First-principles data

We ran r²SCAN+rVV10 on Co4N (Pm-3m) (spins ferromagnetic) and found that its magnetic moment is 1.34 μB/atom.

We ran HSE06 hybrid DFT on F6 Mn1 Na1 V1 (P4_2nm, #102) and found that its magnetic moment is 0.78 μB/atom.

When Ba2FeNbO6 (barium iron niobate) (Amm2, #38) is calculated with GGA-PBE, the magnetic moment is 0.42 μB/atom.

We ran DFT-LDA on Heusler MnNi2Sb (Fm-3m, #225) and found that its magnetic moment is 0.98 μB/atom. Experiment gives it a saturation moment per atom of 0.805 μB (low-temperature magnetization).

We ran r2SCAN meta-GGA on S9 Se1 Sn4 V1 (P3m1, #156) and found that its magnetic moment is 0.07 μB/atom.

We ran r2SCAN meta-GGA on alpha-manganese sulfide (remark: not the ground state) and found that its magnetic moment is 2.49 μB/atom.

We ran GGA-PBEsol on MnRh2Ti (Fm-3m) and found that its magnetic moment is 1.19 μB/atom.

When Bi2 Fe1 O6 Ru1 (R3, #146) (uniaxial strain ε = -3% along [0001]) is calculated with r2SCAN meta-GGA, the magnetic moment is 0.41 μB/atom.

We ran DFT-LDA on Co2 Pt1 Si3 (P4/mmm, #123) and found that its magnetic moment is 0.03 μB/atom.

When Sr2CoNi2F10 (C2/m) is calculated with PBE+U, the magnetic moment is 0.00 μB/atom.

We ran GGA-PBE on V2TiMoO8 (Cmmm) and found that its magnetic moment is 0.32 μB/atom.

We ran GGA-PBEsol on double perovskite La2CrFeO6 (R-3, #148) (+3% strain along the [1-100] axis, no transverse cell relaxation) and found that its magnetic moment is 0.20 μB/atom.

We ran GGA-PBE on La2FeScO6 (R-3) (remark: doubtful) and found that its magnetic moment is 0.10 μB/atom.

When cubic spinel copper chromite is calculated with PBE+U, the magnetic moment is 0.71 μB/atom. In experiments on CuCr2O4 (spinel), the saturation moment per atom is 0.103 μB.

We ran revPBE on PtFe5 (P-3m1) (on the lattice of PtCu5) and found that its magnetic moment is 2.22 μB/atom.

We ran GGA-PBE on Fe1 Gd1 Pt1 (Imma, #74) and found that its magnetic moment is 3.06 μB/atom.

When TiVO4 (Cm) is calculated with revTPSS, the magnetic moment is 0.17 μB/atom.

We ran DFT-LDA on Cr1 Ge1 O6 Sr2 (Fm-3m, #225) (at the lattice parameters of Sr2CrSnO6) and found that its magnetic moment is 0.20 μB/atom.

When Fe2P (Fm-3m) (on the lattice of Ir2P) is calculated with GGA-PBEsol, the magnetic moment is 0.90 μB/atom. As measured, unstrained Fe2P (hexagonal, P-62m) has a saturation moment per atom of 0.98 μB.

We ran B3LYP on calcite-type nickel carbonate and found that its magnetic moment is 0.00 μB/atom.

We ran r2SCAN meta-GGA on β-manganese monoboride and found that its magnetic moment is 1.02 μB/atom. Experiment gives MnB (Pnma) a saturation moment per atom of 0.9153 μB (polycrystal, 96.2% dense, 5 K, SQUID magnetometry).

When Cr1 O6 Si2 Tl1 (C222, #21) is calculated with r2SCAN meta-GGA, the magnetic moment is 0.00 μB/atom.

We ran GGA-PBEsol on MnBC (P-6m2) and found that its magnetic moment is 1.17 μB/atom.

When Co4 Nb1 Ti1 (Pmma, #51) (under biaxial strain of +2.4% in the (010) plane) is calculated with r²SCAN+rVV10 (remark: doubtful), the magnetic moment is 0.85 μB/atom.

We ran GGA-PBE on Ba1 Mn1 O2 S1 (P4/mmm, #123) (at the lattice parameters of SrMnSO2) and found that its magnetic moment is 0.00 μB/atom.

We ran GGA-PBEsol on Mg3NiSi2O8 (Pmc21) and found that its magnetic moment is 0.14 μB/atom.

We ran PBEsol+U on a sheet of NiIBr and found that its magnetic moment is 0.67 μB/atom.

We ran GGA-PBEsol on Fe1 Ni1 Pt2 (Cmmm, #65) ((001) plane strained biaxially by +2%, remaining dimensions unchanged) and found that its magnetic moment is 0.00 μB/atom.

When Ni3 Pd1 (P-6m2, #187) is calculated with r2SCAN meta-GGA, the magnetic moment is 0.64 μB/atom. In the lab, Ni0.75Pd0.25 (alloy, Fm-3m) shows a saturation moment per atom of 0.59 μB.

We ran PBE+U on As1 Cr1 Na1 O4 (P-1, #2) and found that its magnetic moment is 0.57 μB/atom.

We ran GGA-PBE on Fe5 Mn1 Ni6 (P4/mmm, #123) ((001) plane strained biaxially by -3%, remaining dimensions unchanged) and found that its magnetic moment is 1.39 μB/atom.

We ran DFT-LDA on MnV2O6 (manganese metavanadate) (C2/m, #12) and found that its magnetic moment is 0.55 μB/atom.